formula  space group  system  theory  remark  result  measured
Hf3SiO8  P-43m, no. 215  lattice fixed to that of Hf3TiO8  DFT (PBE)  -  mean distance to the nearest neighbour 1.923 Å; mean distance from the Si site to its 4 nearest neighbours 1.697 Å  -
TaSbO5  Pm  -  BLYP  -  calculated smallest direct gap 1.366 eV  -
θ-TaN  P-6m2  -  DFT (PBE)  -  density 14.81 g/cm³; mean distance to the nearest neighbour 2.237 Å; lattice constant a 2.951 Å; lattice constant c 2.899 Å; mean distance from the Ta site to its 6 nearest neighbours 2.237 Å  a = 2.925, c = 2.876 Å (δ, WC type, N-deficient, TaN0.80-TaN0.90); TaN (ε, hexagonal B35): density = 14.3 g/cm³
barium zirconium lead oxide Ba2ZrPbO6  P4/mmm, no. 123  -  DFT (PBEsol)  without LO-TO splitting  highest zone-center phonon frequency 694 cm⁻¹  -
ilmenite NaBiO3  R-3  -  DFT (PBE)  -  volume 15.5 Å³ per atom  volume = 14.30 Å³/atom (diffraction)
CuGaTe2  P4/mmm  -  DFT (PBEsol)  -  formation energy -0.07 eV per atom  CuGaTe2 (I-42d): formation enthalpy = -168.2 kJ/mol
lanthanum yttrium scandium oxide LaY2ScO6  Cm, no. 8  -  DFT (PBE)  doubtful  hole mass (harmonic mean over directions) 1.892 m_e  -
hafnium zirconium titanium oxide HfZr2TiO8  P2, no. 3  at 6 GPa  DFT (PBE)  -  mean electron effective mass 0.77 electron masses  -
titanium vanadium oxide TiVO4  Pc, no. 7  -  DFT (PBE)  -  net magnetic moment 0.17 μB per atom  -
tungsten oxide WO3  P-421m, no. 113  (001) plane strained biaxially by -1.5%  DFT (PBE)  -  strain normal to the (001) plane 2.140 %  -
PbSnSeTe  P3m1  on the lattice of PbHgSeTe  DFT-LDA  -  calculated band gap 0.00 eV  -
W2PtNi  Pmmm  -  DFT (PBEsol)  -  formation energy -0.08 eV per atom  -
Ti5MnSn3  P63/mcm  -  DFT (PBE)  -  largest spin moment on one atom 0.030 μB  -
EuAuAl  Pnma  -  PBE+U  -  net magnetic moment 2.39 μB per atom  -
WReS3Te  P3m1  on the lattice of VReS3Te  vdW-DF-C09  -  net magnetic moment 0.00 μB per atom  -
CaZn2Ga2 intermetallic  P4/nmm, no. 129  -  PET-OMAD-S (machine-learned potential)  -  bulk modulus 60 GPa  -